Calculated properties

At the DFT-r2SCAN level, the CuV₂O₆(11-1) surface (space group P2₁/c) (remark: perhaps lowered by a distortion) shows a γ_surf of 0.7 J/m^2.
At the r²SCAN+rVV10 level, LiBiMgO₄ (space group P4₁22) shows a net spin moment of 0.0 Bohr magnetons per atom.
According to DFT-r2SCAN, ordered AcIn₀.₅Al₀.₅O₃ (space group R-3) has an average volume per atom of 13 A^3/atom.
According to DFT-HSE06, chalcopyrite CuAlTe₂ has a theoretical minimum direct band gap of 2.21 eV and a theoretical band gap including spin-orbit coupling of 1.99 eV. Measurements on it find a band gap of 2.06 eV and a band gap of 2.18 eV (single crystal, 80 K, absorption edge from transmission and reflection).
At the G0W0 from r²SCAN (with r²SCAN's spin-orbit coupling added) level, pyrite-type CdS₂ shows a theoretical direct bandgap Eg,dir (G0W0 with SOC) of 2.65 eV and a lowest direct bandgap relative to the fundamental bandgap (one-shot GW with spin-orbit interaction) of 0.23 eV.
At the r²SCAN+U level, Ac₂FeAlO₆ (space group R-3) shows a net spin moment of 0.0 Bohr magnetons per atom.
According to DFT-r2SCAN, the SrLaPt₆P₂(101) surface (space group P4/nmm) (remark: on (101), C next to Pt, O to La and Pt) has a ΔE‡_diss(CO₂*, r²SCAN) of 1.05 eV, an Ea(CO₂(g) dissociative adsorption, r2SCAN) of 0.17 eV, a r2SCAN dissociative adsorption energy of CO₂ (adjacent fragments) of -0.30 eV and a r2SCAN transition-state energy for CO₂ dissociation of 0.17 eV.
At the DFT-r2SCAN level, Pt₃Al (space group I4/mmm) shows a heat of formation of -0.6 eV per atom. In the lab, Pt3Al (P4/mbm) shows a formation enthalpy of -280 kJ/mol, or -0.7255 eV/atom (quoted from the de Boer 1988 and Pretorius 1991 compilations).
At the DFT-r2SCAN level, the Mg₄Ir₇As₆(111) surface (space group Im-3m) (remark: on (111), next to Ir) shows an Ea(CH₄(g) dissociative adsorption, r2SCAN) of 0.65 eV, a ΔE‡_diss(CH₄*, r²SCAN) of 0.74 eV and a r2SCAN transition-state energy for CH₄ dissociation of 0.65 eV.
According to HSE06, as a correction to r²SCAN+rVV10, the RbAl₂SbTe₂(001) surface (space group P-4m2) has a HSE06 depth of the valence band maximum below the vacuum level of 2.04 eV and an E_vac − E_CBM (HSE06, most stable face) of 0.25 eV.
According to DFT-r2SCAN, Cs₂Li₃Lu₉O₁₆ (space group P-3m1) has a density ρ of 7.52 g/cm³ and a cohesive energy Ec of 6.29 eV per atom.
According to DFT-r2SCAN, Hf3TiSi4O16 (space group P-4m2) has a self-trapping energy EST of a hole of 0.37 eV and a depth of the hole polaron level of 1.33 eV.